Simulation summary

## La2NiSb2 [P63/mmc]
DFT-r2SCAN results
incompressibility: 72 GPa

## FeTiO3 [Cc]
r²SCANh results
ΔEf: -2.6 eV/atom
measured: FeTiO3 (R-3): formation enthalpy = -1237 kJ/mol (298 K, Kubaschewski's thermochemical tables)

## tetragonal Hf2LaRbO6 [P4/mmm]
an optimally tuned hybrid (PBE-based, with a spin-orbit correction) results
calculated direct–fundamental bandgap difference (optimally tuned hybrid functional): 0.11 eV

## Mg2HgF6 [R3]
DFT-HSE06 results
ΔEf: -2.9 eV/atom

## orthorhombic Sn2BiSe2Br3 [Cmc21]
r²SCAN+rVV10 results
total magnetic moment per atom: 0.0 μB/atom

## triclinic W2Co2Cu3O11 [P-1]
r²SCAN+U results
site magnetic moment (max.): 2.52 Bohr magnetons
magnetic polarization J: 0.00 T

## Ca3In2As4 [Pnnm], start: r²SCAN
GW (G0W0@r²SCAN) results
calculated bandgap: 1.1 eV

## cubic AgK3O [Pm-3m]
DFT-r2SCAN results
density: 2.70 g/cm^3
energy relative to competing phases: 60 meV/atom
energy of cohesion: 2.29 eV/atom

## triclinic S2Cl5PO [P1]
PBE+D3 results
total magnetic moment per atom: 0.0 μB/atom

## cubic SrBa3O4 [Pm-3m]
DFT-r2SCAN results
density: 5.74 g/cm^3
energy relative to competing phases: 36 meV/atom
energy of cohesion: 5.19 eV/atom

## tetragonal CuHfSc [I4mm]
DFT-PBE results
ΔEf: -0.1 eV/atom

## SO3 [Ama2]
r²SCAN+rVV10 results
average volume per atom: 13 Å^3/atom
measured: SO3 (Pna21): volume = 14.34 Å³/atom (diffraction)

## monoclinic Zn5NiLa2 [P21/m]
DFT-PBE results
average volume per atom: 20 Å^3/atom

## tetragonal GaFe2Mn3 [I41md]
DFT-r2SCAN results
site magnetic moment (max.): 3.56 Bohr magnetons
magnetic polarization J: 0.00 T
unsigned degree of spin polarisation at EF: 0.0 %
min(E_non-FM) − EFM: -61 meV per magnetic atom

## tetragonal HfHgTl2Se4 [I-42m]
DFT-HSE06 results
calculated minimum direct band gap: 1.89 eV

## orthorhombic MnLiCsO3 [Pmma]
the learned potential PET-OMATPES, at its own relaxed structure and not DFT's results
relaxed volume (MLIP only): 14.71 Å^3/atom
formation energy E_f from a purely MLIP-based relaxation: -2.009 eV/atom
energy above hull after MLIP-only relaxation: 44 meV/atom

## tetragonal Bi2DyO4I [P4/mmm]
DFT-PBE results
ΔEf: -1.9 eV/atom

## NH4PCl4 [C2/m]
DFT-r2SCAN results
density: 1.60 g/cm^3
energy relative to competing phases: 52 meV/atom
energy of cohesion: 2.95 eV/atom

## orthorhombic PtNi2Mg4O8 [Pmmm]
r²SCAN+U results
total magnetic moment per atom: 0.0 μB/atom

## K2Mn3O4 [Ibam]
r²SCAN+rVV10 results
ΔEf: -1.8 eV/atom

## BPN2F2 [Pc]
optB86b-vdW results
average volume per atom: 11 Å^3/atom

## hexagonal SrLiSb [P63/mmc]
DFT-r2SCAN results
average volume per atom: 28 Å^3/atom
measured: SrLiSb (Pnma): volume = 27.29 Å³/atom (diffraction)

## tetragonal PbBiO2Br (lead bismuth oxybromide) [P4/mmm]
r²SCAN+rVV10 results
incompressibility: 57 GPa
measured: PbBiO2Br (tetragonal Sillen X, I4/mmm): bulk modulus = 53 GPa (powder, 300 K, high-pressure synchrotron XRD)

## cubic VPdRbF6 [F-43m]
r²SCAN+U results
density: 4.22 g/cm^3
energy relative to competing phases: 111 meV/atom